Relaxed structures from a DFT study of Mg on Sb's site in Sb2Se3 (Pnma)

They can include metastable forms and reference structures, such as a clean host or a free molecule. Learned potentials proposed many of the starting structures, and made any amorphous part.

A periodic cell (MgSb47Se72, charge -1), relaxed in r2SCAN+rVV10:
120
Lattice="0 11.9659 11.609 0 11.9659 -11.609 -12.0115 0 11.609" pbc="T T T"
Se -0.601 11.037 -7.511
Se -0.617 14.906 -7.43
Sb -1.696 12.954 -5.481
Sb -1.731 8.95 -5.417
Sb -6.337 10.947 -3.827
Se -2.521 7.008 -3.589
Se -2.519 10.974 -3.628
Se -2.515 14.906 -3.628
Se -8.513 10.954 -2.267
Sb -0.38 10.974 -2.05
Sb -0.339 7.019 -2.035
Sb -0.371 14.911 -2.048
Sb -0.35 18.866 -2.036
Sb -0.289 3.001 -1.845
Se -5.359 8.965 -1.51
Se -5.375 12.954 -1.498
Se -5.37 16.943 -1.507
Se -1.547 5.039 -0.655
Se -1.533 8.998 -0.659
Se -1.544 12.944 -0.651
Se -1.538 16.884 -0.663
Se -1.542 20.859 -0.641
Sb -7.755 8.982 -0.453
Sb -7.754 12.947 -0.443
Sb -4.262 6.985 0.429
Sb -4.261 10.965 0.43
Sb -4.265 14.956 0.43
Sb -4.263 18.938 0.429
Se -10.478 10.802 0.563
Se -6.637 6.974 1.491
Se -6.652 10.962 1.478
Se -6.654 14.945 1.481
Mg -11.538 12.908 1.783
Se -3.473 4.986 2.243
Se -3.473 8.975 2.24
Se -3.484 12.957 2.241
Se -3.473 16.936 2.24
Se -3.477 20.927 2.242
Se -9.465 12.966 3.434
Se -9.472 8.91 3.496
Se -9.485 16.98 3.507
Sb -5.649 4.988 3.799
Sb -5.642 8.974 3.817
Sb -5.652 12.959 3.829
Sb -5.64 16.942 3.815
Sb -5.653 20.931 3.797
Se -0.641 10.963 4.342
Se -0.651 18.878 4.342
Se -0.654 7.01 4.352
Se -0.642 14.926 4.352
Se -4.478 2.983 5.16
Se -4.46 6.978 5.163
Sb -10.234 11.018 5.161
Se -4.456 10.962 5.178
Sb -10.232 14.884 5.205
Se -4.452 14.948 5.177
Se -4.463 18.935 5.163
Se -4.481 22.93 5.155
Sb -10.275 6.986 5.37
Sb -10.273 18.914 5.369
Sb -1.725 4.96 6.179
Sb -1.731 8.984 6.295
Sb -1.722 16.899 6.283
Se -7.53 0.986 6.439
Se -7.534 4.978 6.427
Se -7.538 8.972 6.42
Sb -1.748 12.945 6.372
Se -7.518 12.95 6.433
Se -7.534 16.933 6.42
Se -7.532 20.929 6.425
Se -11.375 8.991 7.246
Se -11.347 12.942 7.204
Se -11.359 4.966 7.348
Se -11.377 16.914 7.264
Sb -6.343 2.985 7.786
Sb -6.361 6.973 7.784
Sb -6.342 10.954 7.783
Sb -6.338 14.942 7.783
Sb -6.358 18.927 7.779
Se -2.528 6.931 8.028
Se -2.509 14.917 8.148
Se -2.521 10.975 8.153
Se -8.518 2.981 9.346
Se -8.532 6.977 9.343
Se -8.52 10.958 9.35
Se -8.517 14.945 9.347
Se -8.529 18.929 9.338
Sb -0.298 10.917 9.745
Se -5.356 8.961 10.114
Se -5.349 12.955 10.105
Se -5.354 16.945 10.109
Sb -7.737 12.952 11.149
Sb -7.764 4.954 11.161
Sb -7.743 8.955 11.159
Se -1.38 12.943 11.236
Sb -7.743 16.95 11.153
Sb -4.255 14.954 12.05
Sb -4.249 10.967 12.051
Se -10.504 3.103 12.186
Se -10.464 7.046 12.199
Se -10.463 10.976 12.233
Se -10.461 14.909 12.226
Se -10.46 18.836 12.195
Se -6.638 6.969 13.1
Se -6.635 10.957 13.097
Se -6.638 14.955 13.095
Sb -11.649 5.019 13.514
Sb -11.646 20.872 13.51
Sb -11.637 8.998 13.594
Sb -11.645 12.945 13.605
Sb -11.629 16.894 13.589
Se -3.501 12.958 13.866
Se -9.487 8.968 15.178
Se -9.49 12.946 15.187
Se -9.486 16.92 15.178
Sb -5.679 12.961 15.423
Sb -10.283 10.96 17.006
Sb -10.276 14.932 17.004
Se -11.362 8.964 18.963
Se -11.344 12.945 18.956

A periodic cell (MgSb47Se72, charge +1), relaxed in r2SCAN+rVV10:
120
Lattice="0 11.9659 11.609 0 11.9659 -11.609 -12.0115 0 11.609" pbc="T T T"
Mg -0.103 12.504 -9.852
Se -0.689 11.082 -7.668
Se -0.614 14.988 -7.273
Sb -1.776 8.898 -5.374
Sb -1.783 12.914 -5.333
Sb -6.377 10.947 -3.783
Se -2.502 10.933 -3.56
Se -2.517 14.874 -3.571
Se -2.389 7.083 -3.537
Sb -0.311 3.02 -2.178
Se -8.549 10.937 -2.23
Sb -0.332 14.887 -2.002
Sb -0.365 18.851 -2.032
Sb -0.341 10.964 -1.939
Sb -0.21 7.017 -1.771
Se -5.365 8.95 -1.496
Se -5.393 12.941 -1.478
Se -5.418 16.93 -1.481
Se -1.546 16.837 -0.668
Se -1.413 5.013 -0.633
Se -1.541 9.007 -0.571
Se -1.55 12.907 -0.628
Se -1.579 20.834 -0.596
Sb -7.753 8.946 -0.448
Sb -7.766 12.934 -0.408
Sb -4.265 14.955 0.44
Sb -4.249 6.954 0.454
Sb -4.285 10.954 0.467
Sb -4.292 18.95 0.453
Se -10.542 10.708 0.615
Se -10.42 14.432 1.416
Se -6.629 6.934 1.5
Se -6.659 10.933 1.535
Se -6.629 14.937 1.513
Se -3.47 16.938 2.245
Se -3.451 4.956 2.253
Se -3.482 8.949 2.265
Se -3.469 12.947 2.25
Se -3.503 20.906 2.26
Se -9.348 13.391 3.296
Se -9.53 8.822 3.458
Se -9.433 17.046 3.661
Sb -5.624 4.968 3.814
Sb -5.659 8.944 3.816
Sb -5.647 12.95 3.803
Sb -5.618 16.929 3.842
Sb -5.663 20.926 3.838
Se -0.623 6.94 4.293
Se -0.689 10.965 4.391
Se -0.687 14.92 4.414
Se -0.681 18.817 4.377
Sb -10.408 10.909 5.124
Se -4.481 2.974 5.224
Se -4.484 6.953 5.2
Se -4.5 10.94 5.188
Se -4.454 14.928 5.195
Se -4.456 18.931 5.201
Se -4.482 22.914 5.192
Sb -10.228 6.938 5.253
Sb -10.225 14.966 5.394
Sb -10.283 19.019 5.469
Sb -1.752 4.931 6.224
Sb -1.78 12.916 6.303
Sb -1.723 16.953 6.256
Se -7.571 0.966 6.446
Se -7.586 4.962 6.446
Se -7.595 8.938 6.416
Sb -1.846 9.005 6.424
Se -7.61 12.939 6.38
Se -7.524 16.936 6.438
Se -7.535 20.909 6.455
Se -11.276 9.126 7.008
Se -11.355 12.892 7.176
Se -11.389 4.931 7.419
Se -11.406 16.938 7.358
Sb -6.441 2.967 7.82
Sb -6.404 6.953 7.794
Sb -6.429 10.936 7.753
Sb -6.395 14.908 7.76
Sb -6.332 18.927 7.818
Se -2.58 6.927 8.099
Se -2.554 14.913 8.148
Se -2.554 10.934 8.168
Se -8.609 2.957 9.428
Se -8.558 6.959 9.396
Se -8.562 10.954 9.374
Se -8.539 14.921 9.359
Se -8.52 18.911 9.355
Sb -0.303 10.895 9.818
Se -5.392 8.965 10.118
Se -5.351 12.929 10.123
Se -5.34 16.913 10.091
Se -1.476 12.895 11.111
Sb -7.775 4.983 11.217
Sb -7.77 8.959 11.19
Sb -7.736 12.938 11.174
Sb -7.717 16.919 11.16
Sb -4.278 10.948 12.042
Sb -4.246 14.92 12.018
Se -10.469 14.858 12.224
Se -10.463 18.746 12.169
Se -10.519 7.011 12.333
Se -10.476 10.977 12.269
Se -6.671 6.963 13.118
Se -6.649 10.953 13.129
Se -6.61 14.934 13.092
Sb -11.746 20.734 13.429
Sb -11.665 16.829 13.543
Sb -11.68 8.996 13.628
Sb -11.683 12.921 13.625
Se -3.479 12.947 13.862
Sb -11.689 4.972 13.971
Se -9.509 16.841 15.149
Se -9.508 8.992 15.221
Se -9.523 12.943 15.21
Sb -5.645 12.95 15.458
Sb -10.3 10.964 16.997
Sb -10.297 14.916 17.04
Se -11.42 8.942 18.963
Se -11.413 12.936 18.996

A periodic cell (MgSb47Se72, charge -1), relaxed in r2SCAN+rVV10:
120
Lattice="0 11.9659 11.609 0 11.9659 -11.609 -12.0115 0 11.609" pbc="T T T"
Se -0.603 11.008 -7.474
Se -0.589 14.875 -7.509
Sb -1.685 12.951 -5.503
Sb -1.722 8.957 -5.433
Sb -6.329 10.941 -3.833
Se -2.521 7.009 -3.591
Se -2.506 10.993 -3.646
Se -2.503 14.923 -3.647
Se -8.502 10.959 -2.269
Sb -0.373 10.983 -2.061
Sb -0.373 14.915 -2.06
Sb -0.338 7.031 -2.047
Sb -0.332 18.865 -2.044
Sb -0.283 3.009 -1.849
Se -5.358 8.968 -1.51
Se -5.367 12.958 -1.5
Se -5.357 16.948 -1.511
Se -1.538 5.047 -0.652
Se -1.533 9.018 -0.675
Se -1.543 12.958 -0.66
Se -1.529 16.894 -0.671
Se -1.536 20.86 -0.66
Sb -7.752 8.985 -0.454
Sb -7.744 12.954 -0.443
Sb -4.252 6.989 0.424
Sb -4.25 10.968 0.429
Sb -4.25 14.96 0.427
Sb -4.255 18.941 0.426
Se -10.483 10.823 0.574
Se -6.626 6.976 1.484
Se -6.644 10.964 1.471
Se -6.643 14.947 1.472
Mg -11.534 12.967 1.79
Se -3.462 4.988 2.234
Se -3.467 8.979 2.235
Se -3.478 12.96 2.237
Se -3.464 16.941 2.236
Se -3.464 20.931 2.238
Se -9.444 12.943 3.419
Se -9.475 8.913 3.497
Se -9.465 16.993 3.49
Sb -5.637 4.995 3.793
Sb -5.633 8.982 3.815
Sb -5.644 12.966 3.831
Sb -5.629 16.95 3.817
Sb -5.641 20.939 3.792
Se -0.639 7.023 4.342
Se -0.633 14.934 4.348
Se -0.629 10.972 4.352
Se -0.646 18.885 4.352
Se -4.467 2.993 5.154
Se -4.454 6.988 5.16
Sb -10.221 11.021 5.17
Se -4.446 10.97 5.175
Sb -10.219 14.884 5.155
Se -4.444 14.956 5.177
Se -4.451 18.945 5.159
Se -4.468 22.936 5.153
Sb -10.265 6.989 5.371
Sb -10.261 18.916 5.365
Sb -1.72 4.989 6.179
Sb -1.71 9.003 6.28
Sb -1.722 16.905 6.288
Se -7.515 0.981 6.433
Se -7.522 4.972 6.42
Se -7.528 8.964 6.411
Se -7.507 12.949 6.426
Sb -1.745 12.955 6.383
Se -7.525 16.928 6.414
Se -7.521 20.922 6.419
Se -11.338 12.959 7.183
Se -11.362 16.911 7.235
Se -11.354 4.973 7.348
Se -11.371 8.994 7.252
Sb -6.331 2.982 7.777
Sb -6.352 6.967 7.779
Sb -6.333 10.948 7.772
Sb -6.331 14.94 7.78
Sb -6.352 18.921 7.776
Se -2.515 6.925 8.012
Se -2.505 10.984 8.152
Se -2.513 14.922 8.158
Se -8.507 2.982 9.339
Se -8.522 6.975 9.335
Se -8.508 10.96 9.342
Se -8.507 14.946 9.344
Se -8.52 18.929 9.336
Sb -0.277 10.922 9.759
Se -5.345 8.965 10.108
Se -5.336 12.956 10.099
Se -5.344 16.951 10.106
Sb -7.735 8.949 11.149
Sb -7.724 12.948 11.141
Sb -7.732 16.949 11.149
Sb -7.754 4.947 11.154
Se -1.366 12.953 11.243
Sb -4.238 10.97 12.045
Sb -4.238 14.96 12.042
Se -10.473 3.12 12.172
Se -10.449 7.065 12.186
Se -10.447 10.992 12.22
Se -10.443 14.92 12.227
Se -10.449 18.845 12.19
Se -6.629 6.969 13.096
Se -6.623 10.956 13.089
Se -6.622 14.956 13.089
Sb -11.635 5.033 13.499
Sb -11.643 20.88 13.504
Sb -11.614 9.018 13.582
Sb -11.631 12.961 13.599
Sb -11.615 16.902 13.585
Se -3.488 12.962 13.858
Se -9.473 8.979 15.171
Se -9.483 12.955 15.187
Se -9.475 16.934 15.177
Sb -5.663 12.968 15.418
Sb -10.262 10.965 16.999
Sb -10.271 14.941 17.003
Se -11.334 12.955 18.949
Se -11.346 8.968 18.954

A periodic cell (MgSb23Se36, charge +1), relaxed in r2SCAN+rVV10:
60
Lattice="0 0 -11.609 0 -11.9659 0 -12.0115 0 0" pbc="T T T"
Sb -4.281 -4.973 -11.175
Sb -4.254 -8.962 -11.113
Sb -4.253 -1.011 -11.14
Se -10.579 -5.144 -11.008
Se -11.223 -9.524 -10.948
Se -10.551 -1.082 -10.932
Se -6.642 -4.981 -10.071
Se -6.632 -0.986 -10.099
Se -6.617 -8.987 -10.046
Sb -11.781 -3.042 -9.842
Sb -12.004 -7.017 -9.671
Se -3.45 -2.965 -9.353
Se -3.414 -10.969 -9.348
Se -3.462 -6.98 -9.339
Mg -11.607 -11.3 -9.135
Se -9.629 -7.088 -8.28
Se -9.543 -3.027 -8.187
Se -9.35 -10.943 -8.016
Sb -5.591 -10.937 -7.749
Sb -5.647 -6.954 -7.742
Sb -5.605 -2.95 -7.738
Se -0.637 -9.041 -7.329
Se -0.719 -4.961 -7.327
Se -0.6 -0.948 -7.349
Sb -10.247 -5.011 -6.515
Se -4.462 -8.933 -6.379
Se -4.459 -4.952 -6.393
Se -4.424 -0.97 -6.361
Sb -10.214 -9.002 -6.343
Sb -10.193 -1.005 -6.343
Sb -1.752 -6.895 -5.469
Sb -1.704 -10.965 -5.389
Se -7.59 -7.01 -5.206
Se -7.562 -3.013 -5.185
Sb -1.76 -2.944 -5.163
Se -7.499 -11.011 -5.128
Se -11.392 -6.899 -4.391
Se -11.316 -10.95 -4.33
Se -11.316 -2.954 -4.285
Sb -6.416 -8.991 -3.773
Sb -6.432 -5.015 -3.826
Sb -6.337 -1.037 -3.798
Se -2.49 -8.97 -3.598
Se -2.493 -4.947 -3.538
Se -2.402 -0.88 -3.406
Sb -0.216 -8.71 -2.385
Se -8.595 -8.957 -2.214
Se -8.575 -4.997 -2.208
Se -8.53 -1.003 -2.221
Sb -0.053 -1.01 -2.024
Sb -0.268 -4.937 -1.938
Se -5.407 -10.953 -1.509
Se -5.38 -3.006 -1.45
Se -5.389 -6.963 -1.444
Se -1.547 -6.913 -0.745
Se -1.475 -2.909 -0.685
Se -1.035 -10.591 -0.502
Sb -7.765 -10.968 -0.432
Sb -7.764 -6.946 -0.399
Sb -7.769 -2.966 -0.383

A periodic cell (MgSb23Se36, charge +1), relaxed in r2SCAN+rVV10:
60
Lattice="0 0 -11.609 0 -11.9659 0 -12.0115 0 0" pbc="T T T"
Sb -4.3 -4.9 -11.189
Sb -4.284 -0.932 -11.215
Sb -4.27 -8.908 -11.121
Se -10.42 -8.819 -11.099
Se -10.373 -1.312 -11.112
Se -10.526 -5.081 -10.907
Mg -11.42 -11.047 -10.327
Se -6.677 -8.883 -10.166
Se -6.667 -0.939 -10.162
Se -6.661 -4.933 -10.108
Sb -11.69 -2.998 -9.651
Sb -11.705 -7.084 -9.626
Se -3.481 -10.885 -9.391
Se -3.462 -6.913 -9.364
Se -3.459 -2.921 -9.397
Se -10.145 -11.199 -8.02
Se -9.573 -7.174 -8.021
Se -9.487 -3.197 -8.033
Sb -5.633 -10.879 -7.768
Sb -5.624 -6.849 -7.783
Sb -5.625 -2.893 -7.841
Se -0.11 -0.522 -7.623
Se -0.667 -5.065 -7.191
Se -0.795 -8.988 -7.125
Se -4.413 -0.887 -6.483
Se -4.458 -8.882 -6.431
Se -4.471 -4.851 -6.428
Sb -10.253 -5.257 -6.259
Sb -10.436 -9.123 -6.049
Sb -9.977 -1.49 -6.038
Sb -1.761 -7.01 -5.424
Sb -1.796 -10.952 -5.189
Se -7.559 -10.931 -5.246
Se -7.533 -6.97 -5.205
Sb -1.728 -3.003 -5.164
Se -7.547 -2.897 -5.242
Se -11.405 -7.052 -4.26
Se -11.277 -3.074 -4.252
Se -11.395 -11.058 -4.2
Sb -6.366 -8.962 -3.869
Sb -6.363 -0.936 -3.865
Sb -6.441 -5.023 -3.698
Se -2.55 -9.052 -3.474
Se -2.454 -4.875 -3.5
Se -2.519 -1.044 -3.384
Se -8.548 -8.932 -2.306
Se -8.647 -4.921 -2.272
Se -8.52 -0.939 -2.284
Sb -0.288 -8.985 -1.971
Sb -0.278 -1.064 -1.892
Sb -0.29 -5.011 -1.797
Se -5.411 -6.865 -1.626
Se -5.346 -2.941 -1.552
Se -5.36 -10.898 -1.534
Se -1.616 -6.978 -0.694
Se -1.382 -11.003 -0.465
Sb -7.734 -10.9 -0.488
Sb -7.789 -6.958 -0.498
Se -1.524 -3.015 -0.513
Sb -7.734 -2.906 -0.46

A periodic cell (MgSb23Se36, charge +1), relaxed in HSE06:
60
Lattice="0 0 -11.609 0 -11.9659 0 -12.0115 0 0" pbc="T T T"
Sb -4.258 -8.93 -11.233
Sb -4.279 -4.928 -11.191
Sb -4.287 -0.953 -11.201
Se -10.521 -1.262 -10.998
Se -10.499 -5.2 -10.937
Se -10.413 -9.54 -10.105
Se -6.579 -8.953 -10.143
Se -6.623 -4.976 -10.137
Se -6.62 -0.977 -10.108
Mg -0.102 -11.473 -9.895
Sb -11.721 -3.169 -9.779
Se -3.458 -10.931 -9.431
Se -3.444 -6.948 -9.422
Se -3.478 -2.975 -9.407
Sb -11.643 -7.082 -9.288
Se -9.352 -10.503 -8.202
Se -9.578 -3.079 -8.1
Se -9.466 -6.941 -7.905
Sb -5.576 -10.907 -7.813
Sb -5.54 -6.923 -7.815
Sb -5.588 -2.94 -7.82
Se -0.697 -0.793 -7.63
Se -0.626 -5.078 -7.253
Se -0.613 -8.933 -7.154
Sb -10.423 -0.998 -6.513
Se -4.452 -8.923 -6.415
Se -4.454 -4.928 -6.428
Se -4.491 -0.944 -6.444
Sb -10.247 -4.886 -6.238
Sb -10.24 -8.945 -6.11
Sb -1.69 -6.948 -5.445
Sb -1.772 -10.956 -5.32
Sb -1.818 -2.912 -5.262
Se -7.603 -10.985 -5.236
Se -7.544 -6.984 -5.175
Se -7.563 -3.013 -5.191
Se -11.315 -2.752 -4.593
Se -11.394 -11.007 -4.351
Se -11.421 -6.983 -4.199
Sb -6.481 -8.999 -3.844
Sb -6.414 -4.982 -3.805
Sb -6.463 -1.006 -3.84
Se -2.519 -9.035 -3.561
Se -2.37 -4.848 -3.578
Se -2.462 -0.985 -3.498
Se -8.574 -8.975 -2.197
Sb -0.324 -8.936 -2.215
Se -8.534 -4.971 -2.218
Se -8.552 -0.973 -2.219
Sb -0.262 -4.98 -1.878
Sb -0.274 -1.021 -1.841
Se -5.38 -10.953 -1.487
Se -5.385 -6.964 -1.526
Se -5.39 -2.96 -1.517
Se -1.449 -6.983 -0.726
Se -1.445 -11.018 -0.559
Se -1.548 -3.01 -0.6
Sb -7.745 -2.956 -0.451
Sb -7.724 -10.95 -0.424
Sb -7.712 -6.938 -0.441

A periodic cell (MgSb23Se36, net moment 1 μB), relaxed in HSE06 with forces of up to 0.11 eV/Å left:
60
Lattice="0 0 -11.609 0 -11.9659 0 -12.0115 0 0" pbc="T T T"
Sb -4.289 -8.938 -11.154
Sb -4.301 -4.948 -11.163
Sb -4.282 -0.965 -11.15
Se -10.51 -8.901 -10.975
Se -10.46 -5.024 -10.98
Se -10.483 -1.158 -11.008
Se -6.641 -8.962 -10.109
Se -6.63 -4.977 -10.087
Se -6.643 -0.992 -10.117
Mg -11.566 -11.054 -9.781
Sb -11.679 -6.989 -9.698
Sb -11.684 -3.021 -9.705
Se -3.528 -10.95 -9.373
Se -3.482 -6.968 -9.377
Se -3.484 -2.963 -9.376
Se -9.509 -10.934 -8.113
Se -9.553 -3.036 -8.068
Se -9.564 -6.97 -8.042
Sb -5.641 -10.926 -7.755
Sb -5.597 -6.937 -7.787
Sb -5.599 -2.952 -7.782
Se -0.662 -0.892 -7.462
Se -0.675 -8.996 -7.299
Se -0.715 -4.988 -7.196
Sb -10.325 -0.919 -6.454
Sb -10.296 -9.039 -6.35
Se -4.472 -8.94 -6.419
Se -4.467 -4.939 -6.427
Se -4.481 -0.946 -6.415
Sb -10.346 -4.991 -6.24
Sb -1.694 -7.019 -5.392
Sb -1.693 -10.962 -5.315
Sb -1.724 -2.988 -5.319
Se -7.531 -7.02 -5.168
Se -7.531 -3.016 -5.168
Se -7.521 -11.002 -5.142
Se -11.318 -11.001 -4.334
Se -11.367 -7.007 -4.298
Se -11.367 -2.95 -4.299
Sb -6.392 -8.995 -3.798
Sb -6.429 -5.011 -3.792
Sb -6.381 -1.033 -3.809
Se -2.504 -4.962 -3.599
Se -2.449 -9.036 -3.526
Se -2.471 -0.965 -3.506
Se -8.516 -8.975 -2.214
Se -8.546 -4.989 -2.219
Se -8.504 -1 -2.215
Sb -0.354 -4.985 -2.073
Sb -0.333 -8.994 -1.882
Sb -0.339 -1.023 -1.916
Se -5.39 -10.96 -1.471
Se -5.39 -6.961 -1.474
Se -5.387 -3.002 -1.48
Se -1.545 -6.959 -0.69
Se -1.535 -3.013 -0.659
Sb -7.735 -10.983 -0.425
Se -1.394 -10.989 -0.404
Sb -7.754 -7.007 -0.433
Sb -7.747 -2.979 -0.432

A periodic cell (MgSb23Se36, charge -1), relaxed in HSE06:
60
Lattice="0 0 -11.609 0 -11.9659 0 -12.0115 0 0" pbc="T T T"
Sb -4.286 -8.938 -11.162
Sb -4.305 -4.947 -11.179
Sb -4.28 -0.962 -11.162
Se -10.509 -8.916 -10.999
Se -10.471 -5.057 -11.018
Se -10.472 -1.192 -11.034
Se -6.646 -8.958 -10.12
Se -6.635 -4.974 -10.099
Se -6.649 -0.988 -10.133
Mg -11.525 -11.085 -9.806
Sb -11.627 -7.009 -9.677
Sb -11.632 -3.048 -9.693
Se -3.537 -10.946 -9.372
Se -3.49 -6.965 -9.382
Se -3.498 -2.958 -9.383
Se -9.525 -10.939 -8.087
Se -9.543 -3.065 -8.053
Se -9.553 -6.971 -8.016
Sb -5.658 -10.92 -7.768
Sb -5.609 -6.93 -7.8
Sb -5.617 -2.946 -7.792
Se -0.613 -0.889 -7.47
Se -0.645 -8.998 -7.282
Se -0.685 -4.998 -7.175
Se -4.482 -8.935 -6.437
Se -4.47 -4.932 -6.449
Sb -10.292 -0.941 -6.413
Se -4.493 -0.94 -6.434
Sb -10.272 -9.067 -6.308
Sb -10.312 -5.012 -6.208
Sb -1.69 -7.039 -5.391
Sb -1.716 -10.962 -5.311
Sb -1.729 -2.989 -5.326
Se -7.534 -7.007 -5.16
Se -7.537 -3.008 -5.156
Se -7.521 -10.992 -5.129
Se -11.345 -11.003 -4.356
Se -11.392 -7.008 -4.273
Se -11.397 -2.957 -4.297
Sb -6.383 -8.987 -3.797
Sb -6.421 -5.006 -3.791
Sb -6.375 -1.028 -3.805
Se -2.516 -4.95 -3.61
Se -2.469 -9.041 -3.523
Se -2.486 -0.95 -3.503
Se -8.514 -8.967 -2.223
Se -8.545 -4.986 -2.229
Se -8.504 -0.997 -2.22
Sb -0.37 -4.965 -2.073
Sb -0.331 -8.969 -1.875
Sb -0.344 -1.006 -1.916
Se -5.395 -10.953 -1.472
Se -5.396 -6.957 -1.469
Se -5.388 -2.991 -1.472
Se -1.557 -6.947 -0.689
Se -1.546 -2.993 -0.657
Sb -7.743 -10.972 -0.422
Se -1.399 -10.98 -0.398
Sb -7.77 -6.994 -0.433
Sb -7.76 -2.971 -0.426

A periodic cell (MgSb23Se36, charge +1), relaxed in DD-RSH-CAM:
60
Lattice="0 0 -11.609 0 -11.9659 0 -12.0115 0 0" pbc="T T T"
Sb -4.25 -8.93 -11.234
Sb -4.273 -4.93 -11.192
Sb -4.281 -0.953 -11.201
Se -10.523 -1.255 -10.999
Se -10.497 -5.2 -10.942
Se -10.408 -9.554 -10.103
Se -6.58 -8.952 -10.138
Se -6.626 -4.975 -10.131
Se -6.623 -0.976 -10.1
Mg -0.112 -11.468 -9.896
Sb -11.731 -3.167 -9.779
Se -3.449 -10.93 -9.425
Se -3.436 -6.948 -9.416
Se -3.47 -2.975 -9.401
Sb -11.65 -7.09 -9.29
Se -9.343 -10.511 -8.198
Se -9.57 -3.072 -8.107
Se -9.463 -6.943 -7.911
Sb -5.586 -10.906 -7.811
Sb -5.548 -6.922 -7.813
Sb -5.597 -2.939 -7.818
Se -0.697 -0.793 -7.633
Se -0.632 -5.073 -7.259
Se -0.615 -8.934 -7.158
Sb -10.412 -0.99 -6.514
Se -4.452 -8.922 -6.405
Se -4.454 -4.926 -6.419
Se -4.491 -0.943 -6.437
Sb -10.244 -4.884 -6.238
Sb -10.235 -8.942 -6.104
Sb -1.7 -6.947 -5.442
Sb -1.778 -10.959 -5.324
Sb -1.821 -2.917 -5.266
Se -7.605 -10.985 -5.248
Se -7.544 -6.984 -5.184
Se -7.564 -3.015 -5.199
Se -11.313 -2.755 -4.587
Se -11.392 -11.006 -4.343
Se -11.416 -6.98 -4.196
Sb -6.473 -8.998 -3.849
Sb -6.404 -4.982 -3.807
Sb -6.456 -1.007 -3.844
Se -2.521 -9.029 -3.559
Se -2.376 -4.853 -3.57
Se -2.47 -0.985 -3.496
Se -8.585 -8.974 -2.203
Sb -0.317 -8.94 -2.216
Se -8.541 -4.97 -2.226
Se -8.56 -0.971 -2.226
Sb -0.25 -4.986 -1.872
Sb -0.264 -1.019 -1.844
Se -5.378 -10.953 -1.494
Se -5.382 -6.963 -1.534
Se -5.388 -2.959 -1.525
Se -1.448 -6.989 -0.716
Se -1.449 -11.017 -0.558
Se -1.547 -3.009 -0.595
Sb -7.752 -2.955 -0.451
Sb -7.73 -10.95 -0.424
Sb -7.718 -6.938 -0.443

A periodic cell (MgSb23Se36, net moment 1 μB), relaxed in DD-RSH-CAM:
60
Lattice="0 0 -11.609 0 -11.9659 0 -12.0115 0 0" pbc="T T T"
Sb -4.281 -8.941 -11.157
Sb -4.294 -4.95 -11.165
Sb -4.275 -0.966 -11.153
Se -10.503 -8.909 -10.981
Se -10.461 -5.027 -10.989
Se -10.477 -1.154 -11.013
Se -6.639 -8.961 -10.097
Se -6.629 -4.976 -10.076
Se -6.642 -0.992 -10.106
Mg -11.576 -11.055 -9.789
Sb -11.687 -6.995 -9.707
Sb -11.692 -3.019 -9.713
Se -3.524 -10.95 -9.363
Se -3.48 -6.969 -9.369
Se -3.48 -2.964 -9.368
Se -9.515 -10.933 -8.124
Se -9.553 -3.037 -8.076
Se -9.564 -6.969 -8.048
Sb -5.606 -6.936 -7.777
Sb -5.607 -2.952 -7.772
Sb -5.652 -10.925 -7.745
Se -0.656 -0.889 -7.471
Se -0.672 -8.998 -7.309
Se -0.712 -4.988 -7.206
Se -4.468 -8.939 -6.412
Se -4.462 -4.938 -6.418
Sb -10.314 -0.921 -6.446
Se -4.477 -0.944 -6.408
Sb -10.289 -9.038 -6.344
Sb -10.338 -4.991 -6.235
Sb -1.701 -7.02 -5.395
Sb -1.699 -10.962 -5.32
Sb -1.731 -2.986 -5.326
Se -7.538 -7.021 -5.176
Se -7.536 -3.016 -5.176
Se -7.526 -11.003 -5.146
Se -11.32 -11.001 -4.327
Se -11.369 -7.008 -4.289
Se -11.372 -2.951 -4.29
Sb -6.383 -8.994 -3.809
Sb -6.422 -5.011 -3.802
Sb -6.37 -1.034 -3.819
Se -2.503 -4.961 -3.593
Se -2.452 -9.034 -3.521
Se -2.472 -0.964 -3.501
Se -8.519 -8.975 -2.223
Se -8.549 -4.988 -2.227
Se -8.506 -0.999 -2.224
Sb -0.345 -4.985 -2.066
Sb -0.326 -8.995 -1.873
Sb -0.331 -1.02 -1.908
Se -5.391 -10.961 -1.482
Se -5.391 -6.961 -1.484
Se -5.388 -3.002 -1.491
Se -1.546 -6.959 -0.679
Se -1.538 -3.009 -0.651
Sb -7.742 -10.981 -0.422
Se -1.402 -10.989 -0.394
Sb -7.761 -7.007 -0.43
Sb -7.755 -2.977 -0.429
